DFT results

| formula | space group | system | functional | remark | computed band gap [eV] | experiment |
|---|---|---|---|---|---|---|
| GaSeBr₇ | Pc | +2% uniaxial strain along [100], other dimensions held | GW (G0W0 from PBEsol) | - | 3.76 | - |
| ordered Cd₀.₃₇₅Zn₀.₆₂₅S₀.₅Se₀.₅ | P3m1 | - | DFT-HSE06 | - | 1.75 | - |
| NiO₂ (nickel(IV) oxide) | P6₃mc | - | r2SCAN+D3(BJ) | doubtful | 1.33 | - |
| ordered ReS₀.₅Se₁.₅ | P3m1 | - | rev-vdW-DF2 | doubtful: it relaxed to a cell whose proportions differ from the given one's by over 8% | 0.00 | - |
| LiCd₂GaSe₄ | I4̄2m | - | DFT-r2SCAN | - | 1.86 | - |
| I (elemental iodine) | I4/mmm | at 2 GPa | GW (G0W0 from PBEsol) | - | 0.00 | I (Cmce) at ambient pressure: band gap = 1.3 eV |
| SnH₃Br | Cmc2₁ | - | HSE06+D3 | - | 5.00 | - |
| CoNiPt₂ | P6̄m2 | on the lattice of CoNiCu2 | DFT-r2SCAN | - | 0.00 | - |
| LaSb (lanthanum monoantimonide) | P4/mmm | - | DFT-HSE06 | - | 0.00 | LaSb (NaCl type, Fm-3m): band gap = 0 eV (a metal, no gap) |
| ordered RaSrSi₀.₅Ge₀.₅ | P4̄m2 | on the lattice of Ba2Sr2SiGe | HSE12s | - | 0.36 | - |
| Ge₃NbO₈ | Cmmm | on the lattice of Hf3NbO8 | DFT-HSE06 | - | 0.00 | - |
| Mo₇Ni | Im3̄m | on the lattice of Ta7Ni | DFT-r2SCAN | - | 0.00 | - |
| W₃B₄ | Immm | - | r2SCAN-L | - | 0.00 | - |
| NbW₂MoS₈ | Pmm2 | - | TASK | - | 0.00 | - |
| TiIr | Pm-3m | - | vdW-DF3-opt1 | - | 0.00 | TiIr (phase not stated): band gap = 0 eV (a metal, no gap) |
| Pb₂Zn₃S₅ | R3m | at 1.5 GPa | DFT-HSE06 | - | 1.35 | - |
| dinickel orthosilicate spinel | - | at 5 GPa | DFT-HSE06 | - | 4.64 | - |
| SnO (tin(II) oxide) | Cmce | - | B1WC | - | 2.19 | SnO (P4/nmm): band gap = 0.7 eV (indirect, optical absorption) |
| IrCuO₄ | Cmmm | - | DFT-HSE06 | - | 0.00 | - |
| LiFeSn₂O₆ | R3 | spins up-up-down | SCAN+rVV10 | - | 1.78 | - |
| ordered Mg₀.₅Zn₀.₅Se₀.₈₇₅Te₀.₁₂₅ | P3m1 | - | ωB97X | - | 5.98 | - |
| 4H-metallic silver | P6₃/mmc | -2% uniaxial strain along [0001] | revTPSS | - | 0.00 | unstrained Ag (phase not stated): band gap = 0 eV (a metal, no gap) |
| Sr₂CaBr₆ | C2/m | +1.5% uniaxial strain along [001] | rev-vdW-DF2 | - | 4.11 | - |
| Sr6AsP2At3 | C2/m | - | vdW-DF2 | - | 1.57 | - |